| Compound | Space group | Case | Theory | Remark | Result | experimental value |
|---|---|---|---|---|---|---|
| ZrSiS | P4/nmm, tetragonal | +1.2% (001) biaxial strain | MACE-MPA-0+D3(BJ) (machine-learned potential) | - | lowest optical-branch frequency at the BZ center (negative for an imaginary mode) 143.3 cm⁻¹ | - |
| Mg5HgTe6 | P3m1, trigonal | - | PET-OMat-S (machine-learned potential) | - | volume 35.0 A^3/atom | - |
| GaPO4 | I-4, tetragonal | under uniaxial strain of +2.4% in the [110] direction | DFT-PBEsol | - | strain-induced change in total energy 0.612 meV atom⁻¹; stress along the uniaxial loading direction (positive for tension) 0.806 GPa | - |
| Pb2SnTiO6 | Fm-3m, cubic | at a pressure of 4.5 GPa | PBE+U | - | calculated band-gap energy 2.69 eV | - |
| CuAlAsBr | I212121, orthorhombic | - | DFT-PBE | doubtful | mean high-frequency relative permittivity 7.523; n_avg (long-wavelength limit, mean over directions) 2.743 | - |
| Fe3Pt | R-3m, rhombohedral | - | MACE-MPA-0 (machine-learned potential) | - | volume 13.2 A^3/atom | Fe3Pt (Pm-3m): volume = 12.97 Å³/atom (diffraction) |
| Al4C2Sn | R3m, rhombohedral | - | rev-vdW-DF2 | - | lattice constant a 3.261 Å; unit-cell parameter c 35.85 Å; crystal density 3.783 g/cc; mean NN distance 2.161 Å | - |
| La2RuAlO6 | I4/m, tetragonal | under uniaxial strain of -2.4% in the [001] direction | DFT-PBE | - | near-Fermi-level density of states (DOS, window half-width ≈ 0.2 eV) 0.369 states/eV per atom; near-EF spin polarization -91.32 %; largest on-site spin moment 0.542 μ_B; strain-induced change in total energy 5.290 meV atom⁻¹; stress along the uniaxial loading direction (positive for tension) -6.599 GPa | - |
| Cd3BeSe3Te | P3m1, trigonal | - | PET-OMAD-S (machine-learned potential) | - | volume 26.6 A^3/atom | - |
| AlTaO4 | Cmmm, orthorhombic | +2% (100) biaxial strain | GW (G0W0 from LDA) | - | calculated minimum vertical band gap 3.758 eV | - |
| CuO | Fm-3m, cubic | - | DFT-PBEsol | doubtful | heat of formation -0.51 eV per atom | CuO (monoclinic, C2/c): formation enthalpy = -155.2 kJ/mol (298 K) |
| CeNi4Si | Cmmm | -1.5% biaxial strain in the (001) plane | DFT-PBE | - | lattice constant a 5.003 Å; lattice parameter b 8.034 Å; unit-cell parameter c 4.077 Å; crystal density 8.166 g/cc; mean NN distance 2.442 Å; min. Ce–1NN distance 2.712 Å | - |